Task: estimate the a Pourbaix diagram (r2SCAN+U, with tabulated energies of ions and oxides) result for trinickel tellurate (Ni3TeO6) (space group R3, rhombohedral).
Answer: max. dissolved or volatilized atom fraction (O and H not counted, pH 14, E = 0.6 to 1.5 V) 100 %, PBR based on oxygen-containing solid products at the largest decomposition driving force (pH 14, 0.6 to 1.5 V) 0.9 and largest thermodynamic driving force for aqueous decomposition at pH 14 over the 0.6 to 1.5 V potential window 0.09 eV/atom

Q: What does a Pourbaix diagram (r2SCAN, with tabulated energies of ions and oxides) give for quadruple perovskite CeCu3Mn4O12?
A: The max. dissolved or volatilized atom fraction (O and H not counted, pH 14, E = 0.6 to 1.5 V) is 88 %, the PBR based on oxygen-containing solid products at the largest decomposition driving force (pH 14, 0.6 to 1.5 V) is 0.2 and the largest thermodynamic driving force for aqueous decomposition at pH 14 over the 0.6 to 1.5 V potential window is 0.18 eV/atom.